DFT results

Formula, Symmetry, System, Method, Remark, Result, experimental value
Hf2SnSiO8, I-4m2, -, PBE0@PBE, -, theoretical smallest direct gap 6.125 eV, -
Sr13Co2Al12, C2/m, -, GGA-PBE, -, lattice constant a 16.18 Å; lattice constant b 10.30 Å; lattice constant c 10.03 Å; β of the conventional cell 109.2 °, -
Sn₂ZrBa₃O₉, No. 123, -, LAK, doubtful: it includes the strain energy of another functional's geometry, energy of formation -2.91 eV per atom, -
Li2SeO4, Cmcm, on the lattice of Li2SO4, GGA-PBE, -, hole mass (harmonic mean over directions) 1.950 m_e, -
CrF₂, No. 14, -, GGA-PBEsol, -, mean electron mass 2.47 electron masses, -
ZnCdTe2, R3m, "+2.25% biaxial strain in the (0001) plane, other dimensions held", MACE-MPA-0 (machine-learned potential), -, "energy relative to the unstrained cell 8.876 meV/atom; mean in-plane stress, positive in tension 1.805 GPa", -
Cu3In2GaO6, P-3m1, -, GGA-PBEsol, doubtful, hole mass (harmonic mean over directions) 2.946 m_e, -
MgLi₇, No. 187, +1.6% biaxial strain in the (0001) plane, LDA, "doubtful: the k-mesh, or the interpolation on it, may be too coarse", "energy relative to the unstrained cell 0.972 meV/atom; mean in-plane stress, positive in tension 0.597 GPa", -
PtIrMn₆, No. 187, +1% biaxial strain in the (0001) plane, r²SCAN, doubtful: it includes the strain energy of another functional's geometry, energy relative to the unstrained cell 10.24 meV/atom, -
ordered Ta₀.₅Nb₀.₅Ru, No. 123, +1.6% biaxial strain in the (001) plane, optB88-vdW, doubtful, energy relative to the unstrained cell 7.859 meV/atom, -
AlBN₂, No. 156, -1.5% biaxial strain in the (0001) plane, GGA-PBEsol, -, mean electron mass 0.95 electron masses, -
Sn₆Mn₆Mg, No. 191, no spin, LDA, doubtful, density of states within about 0.4 eV of the Fermi level 1.667 states/eV per atom, -
NbHf₄, No. 164, at 1.5 GPa, LDA, -, volume 20.1 Å³ per atom, -
ordered W₀.₅Mo₀.₅S₂, No. 187, at 2 GPa, PBE+D3(BJ), without LO-TO splitting, top optical phonon 472 cm⁻¹, -
brucite-type H₂CdO₂, -, -, GW (G0W0@PBE), -, theoretical band gap 3.28 eV, "H2CdO2 (P-3m1): band gap = 4.45 eV (nanostructure, 40 nm, optical absorption)"
Sn₂GeCdO₄, -, sheet, MACE-MPA-0 (machine-learned potential), without LO-TO splitting, top optical phonon 503 cm⁻¹, -
Mg2ZnO3, P-3m1, "+2.4% biaxial strain in the (0001) plane, other dimensions held", LDA, -, mean distance to the nearest neighbour 2.117 Å; shortest distance from Mg to its first shell of neighbours 2.109 Å; longest distance from Mg to its first shell of neighbours 2.125 Å, -
HfSnVSe₆, No. 156, -, rev-vdW-DF2, -, volume 23.7 Å³ per atom, -
alpha-BiLi, -, at 4 GPa, PBE+D3, -, mean Fermi velocity 14.99 10⁵ m/s, -
Fe3ZnC, Pm-3m, -, GGA-PBEsol, -, density 7.779 g/cm³; mean distance to the nearest neighbour 2.024 Å; lattice constant a 3.739 Å; mean distance from the Zn site to its 12 nearest neighbours 2.644 Å, -
Al₃Ga₂CuO₈, No. 1, -, GGA-PBEsol, doubtful, hole mass (harmonic mean over directions) 6.155 m_e, -
Ag₃Au, No. 166, -, GGA-PBE, -, volume 17.8 Å³ per atom, -
SnZrBa₂O₆, No. 123, +2.4% biaxial strain in the (001) plane, GGA-PBEsol, -, lattice constant a 4.266 Å; lattice constant c 8.159 Å; density 6.494 g/cm³; mean distance to the nearest neighbour 2.252 Å; shortest distance from Sn to its first shell of neighbours 2.021 Å; longest distance from Sn to its first shell of neighbours 2.133 Å, -
hexagonal perovskite MgCsCl₃, -, -, PET-OMAD-S (machine-learned potential), -, volume 27.6 Å³ per atom, -
BaSrTi2O6, Cm, "+4.5% biaxial strain in the (001) plane, other dimensions held", PBE0, -, theoretical smallest direct gap 5.058 eV, "BaSrTi2O6 (alloy, Pm-3m): smallest direct gap = 3.96 eV (film, optical transmittance)"
gamma-CuTi, -, -1.5% uniaxial strain along [110], r²SCAN, -, lattice constant a 3.080 Å; lattice constant c 5.929 Å; density 6.577 g/cm³; mean distance to the nearest neighbour 2.562 Å; shortest distance from Ti to its first shell of neighbours 2.610 Å; longest distance from Ti to its first shell of neighbours 3.187 Å, "unstrained CuTi (amorphous): density = 6.25 g/cm³; unstrained CuTi (γ, B11, P4/nmm): a = 3.107, c = 5.919 Å"
Ag₃Ni₂Sr, No. 191, -0.5% biaxial strain in the (0001) plane, MACE-MPA-0 (machine-learned potential), -, "energy relative to the unstrained cell 0.316 meV/atom; mean in-plane stress, positive in tension -0.530 GPa", -
rock-salt ZrN, No. 225, +1% uniaxial strain along [111], PET-OMat-S (machine-learned potential), -, volume 12.2 Å³ per atom, unstrained ZrN (Fm-3m): volume = 11.99 Å³/atom (diffraction)
ScSb₃Se₃Te₃, No. 8, -, PBE+D3(BJ), -, mean electron mass 0.21 electron masses, -
Ge₃N₄, No. 159, -, PBE0@PBE, -, theoretical smallest direct gap 4.723 eV, -
delafossite AlCuO₂, No. 166, -, GGA-PBE, -, energy relative to the R3m structure -428.4 meV/atom, -
theta-Al2Cu, I4/mcm, -, GGA-PBE, -, "density of states within about 0.4 eV of the Fermi level 0.342 states/eV per atom; Drude plasma energy (mean over directions) 8.871 eV; Drude plasma energy (in the basal plane) 8.693 eV; Drude plasma energy (along c) 9.217 eV; resistivity times mean free path, ρλ (mean over directions) 7.435 10⁻¹⁶ Ω m²; resistivity times mean free path, ρλ (in the basal plane) 7.876 10⁻¹⁶ Ω m²", -